1T-SnSe2 (P-3m1), two-dimensional (2D) nanosheet, 2 layers
functional: DFT-LDA
calculated band gap E_g: 0.59 eV
experiment: bulk SnSe2 (trigonal, P-3m1): band gap = 0.97 eV (indirect)

SnGeSb4Te8 (C2/m)
functional: HSE06@PBE
remark: doubtful: the step to a band edge, which was taken from another method's bands, may not hold here
calculated band gap E_g: 0.29 eV

TiCrCN (R3m), (11-20) surface, 4.4 Å film
functional: GGA-PBEsol
remark: not the ground state
calculated band gap E_g: 0.00 eV

HfZrNbN3 (Imm2)
functional: AM05
calculated band gap E_g: 0.00 eV

ordered PbS0.5Se0.5 (R-3m)
functional: PBE0@PBE
calculated band gap E_g: 1.37 eV
experiment: PbS0.5Se0.5 (alloy, Fm-3m): band gap = 0.33 eV (300 K)

Ga6AlInN8 (Pm)
functional: HSE06@PBE
calculated band gap E_g: 2.47 eV

BiNbC2 (R3m), two-dimensional (2D) nanosheet, 1 layer
functional: PBE+D3(BJ)
calculated band gap E_g: 0.89 eV

Ba2CaPbTi4O12 (I4/mmm)
functional: PBEsol0
calculated band gap E_g: 3.76 eV

ordered In0.5Ga0.5S (R3m), two-dimensional (2D) nanosheet, 1 layer
functional: PBE0@PBE
calculated band gap E_g: 3.58 eV

ordered Ga0.8Al0.2As (Imm2)
functional: HSE06@PBE
calculated band gap E_g: 1.39 eV
experiment: Ga0.8Al0.2As (alloy, F-43m): band gap = 1.76 eV (film, low temperature, -400 mV bias, photocurrent onset)

PbGeSe2, two-dimensional (2D) nanosheet
functional: GGA-PBE
calculated band gap E_g: 1.08 eV

chlorargyrite (AgCl), (0 0 1) face, 16.6 Å film
functional: PBE0@PBE
calculated band gap E_g: 3.25 eV
experiment: bulk AgCl (Fm-3m): band gap = 3.2 eV (298 K)